rhombohedral MnBO3 in No. 148 / r2SCAN+U / largest atom-resolved magnetic moment: 4.21 Bohr magnetons / spontaneous magnetization: 1.02 T / energetic preference for ferromagnetism over the lowest-lying alternative ordering: 17.6 meV per magnetic atom
orthorhombic KAlS2 in No. 36 / HSEsol / ΔE_f: -1.36 eV atom⁻¹
LiCdVF6 in P-31c / r2SCAN+rVV10 (remark: the magnetic order is undecided) / largest atom-resolved magnetic moment: 1.53 Bohr magnetons / spontaneous magnetization: 0.22 T / energetic preference for ferromagnetism over the lowest-lying alternative ordering: 0.0 meV per magnetic atom
monoclinic NaSi2As2 in No. 12 / r²SCAN / average volume per atom: 22.8 Å3/atom
rhombohedral Li3CaMg2N3 in No. 160 / HSE / calculated electronic band gap: 1.56 eV
tetragonal Tl5Te2Br in No. 140 / GGA-PBE / magnetic moment: 0.00 μB per atom
orthorhombic La2Eu2C2Cl5 in No. 71 / r2SCAN+rVV10 / average volume per atom: 24.3 Å3/atom
tetragonal SrS·2H2O in No. 99 / HSE / calculated electronic band gap: 4.96 eV
monoclinic Cs2SrVI6 in No. 14 / GGA-PBE / average volume per atom: 44.9 Å3/atom
monoclinic BePdF6 in No. 5, compare: mixture / BEEF-vdW against the same mixture / reaction energy for formation from competing phases with the BEEF-vdW functional: 55 meV atom⁻¹
tetragonal ZrMnAl2 in No. 123 / r²SCAN / volumetric mass density: 5.02 g/cm³ / E_coh: 4.39 eV atom⁻¹ / density of states at the Fermi level: 0.62 per eV per atom
orthorhombic Ba2CaAs2 in No. 36 / GGA-PBE / calculated smallest direct gap: 0.98 eV
orthorhombic MnSO4 in No. 20 / r2SCAN+U / average volume per atom: 13.0 Å3/atom [experimental value: MnSO4 (Cmcm): volume 12.09 Å³/atom (diffraction)]
monoclinic MnB2O4 in No. 15, compare: mixture / GGA-PBE / V_atom (PBE): 8.63 Å3/atom / ΔE_f (PBE): -2.073 eV atom⁻¹ / maximum atomic magnetic moment (PBE): 4.12 Bohr magnetons
rhombohedral K3SbSe4 in No. 161 / GGA-PBE / ΔE_f: -0.87 eV atom⁻¹
cubic KBa2IO6 in No. 225 / r2SCAN, harmonic / r2SCAN-calculated lowest optical vibrational frequency at Γ (minus sign for imaginary modes): -114 cm⁻¹ / r2SCAN wavenumber of the highest optical mode at Γ excluding the non-analytical term: 740 cm⁻¹ / lowest cell-doubling phonon frequency (r2SCAN, negative if imaginary): -93 cm⁻¹ / r2SCAN most negative phonon frequency (0 if no imaginary modes): -114 cm⁻¹ / upper limit of the r2SCAN phonon spectrum: 753 cm⁻¹
hexagonal K2LiAlF6 in No. 186 / r2SCAN0 / ΔE_f: -3.56 eV atom⁻¹
cubic YCo in No. 221, no spin / r²SCAN / shear modulus μ: 47 GPa / Young modulus: 122 GPa
trigonal BaMnO2 in No. 152 / r²SCAN / ΔE_f: -2.43 eV atom⁻¹
LaNbF7 in Pmmn / HSE / calculated smallest direct gap: 2.28 eV
K2MgCrF6 in P42/mmc / r2SCAN+U / largest atom-resolved magnetic moment: 3.14 Bohr magnetons / spontaneous magnetization: 0.34 T / energetic preference for ferromagnetism over the lowest-lying alternative ordering: 3 meV per magnetic atom
tetragonal Ag2MnO4Cl in No. 129 / r2SCAN+rVV10 / magnetic moment: 0.00 μB per atom
orthorhombic RbMnCl3 in No. 74 / r2SCAN+U / calculated smallest direct gap: 4.67 eV
rhombohedral Nb5B12 in No. 166, no spin / r²SCAN / volumetric mass density: 6.11 g/cm³ / E_coh: 6.98 eV atom⁻¹ / density of states at the Fermi level: 0.125 per eV per atom
Li2NiCl4 in Cmmm / r2SCAN+U / average volume per atom: 18.7 Å3/atom
PbFCl-type EuOCl in P4/nmm / GGA-PBE / ΔE_f: -2.60 eV atom⁻¹ [experimental value: formation enthalpy -903.4 kJ/mol (solution calorimetry in 1.000 N HCl)]
NaZr2AsTe2 in R-3m / r2SCAN+rVV10 / magnetic moment: 0.00 μB per atom
CsLa2F7 in C2/c / GGA-PBE / average volume per atom: 18.6 Å3/atom
xenotime YPO4 in No. 141 / HSE / calculated smallest direct gap: 8.04 eV [experimental value: optical gap 8.55 eV (powder, 7 K, exciton peak in VUV luminescence excitation spectrum)]
CdSiP2 chalcopyrite / HSE / calculated smallest direct gap: 2.02 eV / volumetric mass density: 3.96 g/cm³ / formation energy ΔE_cp relative to the most competing phases: -105 meV atom⁻¹ [experimental value: smallest direct gap 2.65 eV (298 K), density 4 g/cm³ (chalcopyrite)]
triclinic H3IO2 in No. 1 / PBE+D3 / volumetric mass density: 3.15 g/cm³
Fr2GeH6 in Fm-3m, gap: HSE06, wavelength: 589, thickness: 500 / r2SCAN with independent particles and HSE06's gap, where absorption reaches 1 per μm (remark: by direct transitions alone, 1.72 eV above the indirect gap) / optical absorption edge taken at α = 1 μm⁻¹: 4.03 eV